Computed values

According to PET-OMat-S (machine-learned potential), In2TeS in Ima2 (at 3 GPa) has an average volume per atom of 27.3 Å3/atom.
According to SevenNet-l3i5 (machine-learned potential), Al2CoRu in P4/mmm, tetragonal (-0.8% equibiaxial strain in (001)) (remark: without LO-TO splitting) has a maximum zone-center phonon frequency (no LO-TO splitting) of 345 1/cm.
According to MS2, Sr2HfPbO6 in C2/m has an average volume per atom of 14.2 Å3/atom.
At the rev-vdW-DF2 level, InB7N8 in Amm2, orthorhombic shows an average volume per atom of 9.7 Å3/atom.
At the PBE+U level, MnCoNi4O8 in F-43m shows a formation energy per atom of -1.25 eV/atom.
At the DFT-PBEsol level, ScBiO3 in P3m1, trigonal shows an average volume per atom of 13.1 Å3/atom. Experimentally, ScBiO3 (C2) has a volume of 13.73 Å³/atom (diffraction).
According to DFT-PBE, ordered Zr0.5Hf0.5O2 in P-4m2, tetragonal (+2% equibiaxial strain in (001)) has a softest optical mode frequency at q = 0 (negative if unstable) of -51.94 1/cm.
According to DFT-PBEsol, Pd3Pt in R-3m, rhombohedral has an average volume per atom of 14.6 Å3/atom.